{"compound": "AuTaO3", "space_group": "R-3c", "method": "DFT-r2SCAN", "computed band gap [eV]": 1.11}
{"compound": "hexagonal AlCo3Ge2", "space_group": "P6/mmm", "method": "HSE03", "computed band gap [eV]": 0.00}
{"compound": "rhombohedral ordered Mg0.4Cd0.6Se0.6Te0.4", "space_group": "R3m", "system": "uniaxial strain ∥ [0001]: -2.4%", "method": "B1WC", "computed band gap [eV]": 1.28}
{"compound": "tetragonal CuTi3Zn2", "space_group": "P4/mmm", "method": "r2SCAN+rVV10", "computed band gap [eV]": 0.00}
{"compound": "BeCd3SeTe3", "space_group": "Pmm2", "method": "GW (G0W0 from r2SCAN)", "computed band gap [eV]": 1.82}
{"compound": "orthorhombic NiRuW2", "space_group": "Pmm2", "system": "uniaxial strain ∥ [001]: +2%", "method": "DFT-HSE06", "computed band gap [eV]": 0.00}
{"compound": "Ca2Cu2PAs", "space_group": "P-6m2", "method": "DFT-r2SCAN", "remark": "doubtful: the gap is so narrow that the bands may be crossed or inverted", "computed band gap [eV]": 0.02}
{"compound": "orthorhombic Ta2Ti3Zn", "space_group": "Cmmm", "method": "SG4", "computed band gap [eV]": 0.00}
{"compound": "orthorhombic Al2NP", "space_group": "Pmc21", "system": "uniaxial strain ∥ [010]: -4.5%", "method": "B3LYP", "computed band gap [eV]": 2.27}
{"compound": "orthorhombic ordered W0.5Mo0.5Si", "space_group": "Imm2", "system": "same cell size and shape as WTiSi2", "method": "DFT-HSE06", "computed band gap [eV]": 0.00}
{"compound": "tetragonal BaNi2O7Ti2", "space_group": "I4/mmm", "method": "DFT-HSE06", "remark": "not the ground state", "computed band gap [eV]": 2.31}
{"compound": "trigonal Hf2O9PbSr3", "space_group": "P-3m1", "method": "PBEsol0", "computed band gap [eV]": 5.82}
{"compound": "BaPt2Au3", "space_group": "Cmmm", "method": "HSE12s", "computed band gap [eV]": 0.00}
{"compound": "MgAg2Al2", "space_group": "C2/m", "system": "+1.2% biaxial strain in the (001) plane", "method": "DFT-HSE06", "computed band gap [eV]": 0.00}
{"compound": "tetragonal C2Cr2Sr", "space_group": "I4/mmm", "system": "ε_biax = -0.5% in the (001) plane", "method": "DFT-HSE06", "computed band gap [eV]": 0.00}
{"compound": "Ga5P3As2", "space_group": "R3m", "system": "on the lattice of In5P3As2", "method": "DFT-HSE06", "computed band gap [eV]": 0.16, "expt.": "unstrained GaAs0.4P0.6 (alloy, F-43m): band gap = 2.1 eV (300 K)"}
{"compound": "CsScC2S6", "space_group": "R-3", "method": "HSE12s", "computed band gap [eV]": 2.06}
{"compound": "half-Heusler IrSbTi", "system": "uniaxially strained by +2.4% along [110], zero transverse strain", "method": "DD-RSH-CAM", "computed band gap [eV]": 1.48, "expt.": "unstrained IrSbTi (F-43m): optical gap = 2.4 eV (diffuse reflectance)"}
{"compound": "trigonal Au2In2Sb", "space_group": "P-3m1", "method": "DFT-HSE06", "computed band gap [eV]": 0.00}
{"compound": "rhombohedral CNTiW", "space_group": "R3m", "system": "under 7.5 GPa", "method": "DFT-HSE06", "computed band gap [eV]": 0.00}
{"compound": "orthorhombic In6PSb5", "space_group": "C222", "method": "r2SCANh", "computed band gap [eV]": 0.52}
{"compound": "trigonal ordered CdS0.5Se0.5", "space_group": "P3m1", "method": "DFT-r2SCAN", "computed band gap [eV]": 1.20}
{"compound": "orthorhombic Mo2Si3Ti", "space_group": "Amm2", "method": "MS-PBEl", "computed band gap [eV]": 0.00}
{"compound": "tetragonal SnZn2Zr3", "space_group": "P4/mmm", "method": "DFT-r2SCAN", "computed band gap [eV]": 0.00}